According to rVV10, FeTlO3 in R-3c (spins alternating (0001) planes) has a maximum local spin moment of 3.734 μ_B.
At the PBE+U level, MnRbSb in P4/nmm (on the lattice of CsMnSb) shows a maximum local spin moment of 4.520 μ_B. In the lab, unstrained MnRbSb (P4/nmm) shows an ordered moment of 4.22 μB (for Mn, at 9.9 K, by neutron diffraction).
According to DFT-PBEsol, Sr2HfMnO6 in P4/mmm (-2% uniaxial strain along [001]) (remark: not the ground state) has a maximum local spin moment of 2.772 μ_B.
At the DFT-PBEsol level, corundum divanadium trioxide (-2.4% uniaxial strain along [0001]) shows a maximum local spin moment of 0.794 μ_B, a strain-induced change in total energy of 4.589 meV/atom and a σ_uniaxial (tensile > 0) of -6.097 GPa. Experiment gives unstrained V2O3 (R-3c) an ordered moment of 1.2 μB (for V).
At the DFT-r2SCAN level, CoMg3Sr4F16 in Cm shows a maximum local spin moment of 2.750 μ_B.
At the DFT-r2SCAN level, BaCrNO5 in Cm shows a maximum local spin moment of 2.930 μ_B.
At the DFT-r2SCAN level, rutile-type nickelous fluoride (remark: not the ground state) shows a maximum local spin moment of 1.799 μ_B. In experiments on it, the ordered moment is 2 μB (tetragonal, for Ni, 23 K).
According to rev-vdW-DF2, FeCl2 in C2/m (remark: not the ground state) has a maximum local spin moment of 3.443 μ_B. In the lab, FeCl2 (hexagonal, R-3m) shows an ordered moment of 4.4 μB (for Fe, neutron diffraction).
At the PBE+U level, RbCrF5 in P1 shows a maximum local spin moment of 2.020 μ_B.
According to PBE+U, Nb2CoKO7 in Pmc21 has a maximum local spin moment of 3.000 μ_B.
At the DFT-PBEsol level, Cu2Ni2N in P4/mmm (+0.8% uniaxial strain along [110]) shows a maximum local spin moment of 0.228 μ_B, a strain-induced change in total energy of 0.317 meV/atom and a σ_uniaxial (tensile > 0) of 1.191 GPa.
According to DFT-PBE, VMoSe4 in P-6m2 has a maximum local spin moment of 1.272 μ_B.
According to PBE+U, Sr3Ca3V5O15 in P1 has a maximum local spin moment of 1.660 μ_B.
At the DFT (LDA) level, manganous sulfide in R-3m (-3.6% biaxial strain in the (0001) plane) shows a maximum local spin moment of 4.278 μ_B. In experiments on unstrained MnS (α, Fm-3m), the ordered moment is 5 μB (for Mn, 4.2 K).
According to DFT-r2SCAN, FeInMg4O7 in P63/mmc has a maximum local spin moment of 4.130 μ_B.
At the DFT-PBE level, Al2TiLaO6 in I-42m (on the lattice of LaYAl2O6) shows a maximum local spin moment of 0.861 μ_B.
At the r2SCAN+rVV10 level, CoNi3O4 in Cmmm (+2% uniaxial strain along [001]) shows a maximum local spin moment of 2.576 μ_B.
According to PW91, VTiHf2O8 in Cm has a maximum local spin moment of 0.959 μ_B.
At the DFT-r2SCAN level, KNi2F7 in Cmmm shows a maximum local spin moment of 2.090 μ_B.
According to PBE+U, Al10FeLiO17 in R3m has a maximum local spin moment of 4.270 μ_B.
According to PBE+U, Co3Li4TeO8 in R-3m has a maximum local spin moment of 2.700 μ_B.
According to DFT-PBE, Ni6FeMo4V2 in R-3m has a maximum local spin moment of 2.320 μ_B.
According to RPBE, Al5Ni2CoRu in Pmm2 (at 16 GPa) (remark: doubtful) has a maximum local spin moment of 0.743 μ_B.
At the DFT-r2SCAN level, iron(III) oxyfluoride in Pmn21 (-2.4% biaxial strain in the (001) plane) shows a maximum local spin moment of 3.969 μ_B and an average in-plane stress (tensile positive) of -4.592 GPa. When unstrained FeOF (P42/mnm) is measured, the ordered moment is 4.8 μB (for Fe, 4.2 K).